DFT results

Cr₈N [P4₂/mnm]
functional: PBEsol
atomic volume: 10.6 Å³/atom

LiLuNiSi [F-43m]
functional: B3LYP
atomic volume: 14.7 Å³/atom

SnTe [P6₃/mmc], initial structure: NiAs type
functional: r²SCAN
atomic volume: 33.0 Å³/atom
experiment: SnTe (Fm-3m): volume = 31.45 Å³/atom (diffraction)

MgCdSTe [R3m]
functional: LDA
atomic volume: 27.8 Å³/atom

C₁₀H₂CuF₁₂O₄ [P-1], at 1 gigapascals
functional: rVV10
atomic volume: 10.8 Å³/atom
experiment: C10H2CuF12O4 (P-1) at ambient pressure: volume = 12.02 Å³/atom (100 K, diffraction)

BaSrCa₂Zn₄Si₄ [C2/m]
functional: PET-MAD-S 1.6 (machine-learned potential)
atomic volume: 23.2 Å³/atom

AgTlVF6 [F-43m], -3% biaxial strain in the (111) plane
functional: PET-OMat-S (machine-learned potential)
atomic volume: 17.9 Å³/atom

PbHSeBr [P63mc]
functional: revTPSS
atomic volume: 28.4 Å³/atom

TaNb6 [I4/mmm]
functional: GFN1-xTB (tight binding)
atomic volume: 18.8 Å³/atom

rutile-type ZrO2 [P42/mnm]
functional: PBEsol
atomic volume: 12.7 Å³/atom
experiment: ZrO2 (P21/c): volume = 11.88 Å³/atom (diffraction)

BiBr₃ [P2₁/c]
functional: rev-vdW-DF2
atomic volume: 35.6 Å³/atom
experiment: BiBr3 (C2/m): volume = 36.37 Å³/atom (diffraction)

Y3AsS [P21/m]
functional: PET-MAD-S 1.6 (machine-learned potential)
atomic volume: 25.2 Å³/atom

NaCrSe₂ [P-3m1]
functional: PBEsol
atomic volume: 20.3 Å³/atom
experiment: NaCrSe2 (R-3m): volume = 20.50 Å³/atom (300 K, diffraction)

NiCo [Pmma], at 9 gigapascals
functional: PBEsol
atomic volume: 10.0 Å³/atom

Ag₂Cu₅ [I4/mmm], starting from the Immm structure
functional: HSE06
atomic volume: 13.7 Å³/atom

Mo₂SSeTe₂ [P3m1]
functional: r²SCAN+rVV10
atomic volume: 22.3 Å³/atom